Simulation summary

As measured, CaTiO3 (Pnma) has an electronic permittivity of 5.7 (single crystal, infrared reflectivity fit). Within PBE, cubic CaTiO3 [Pm-3m] is found to have a lowest zone-center optical phonon frequency (negative if imaginary) of -144.9 cm⁻¹ and an average high-frequency dielectric constant of 6.288. Within HSE06, montroydite (HgO) [Pnma] is found to have a calculated E_g (direct) of 2.713 eV. GaB3N3As [Cm] (P = 2 GPa) was studied in LDA, where its electron effective mass equals 0.68 m0. Within r2SCAN, FeCo2Mn [C2/m] is found to have an atomic volume of 11.9 A^3/atom.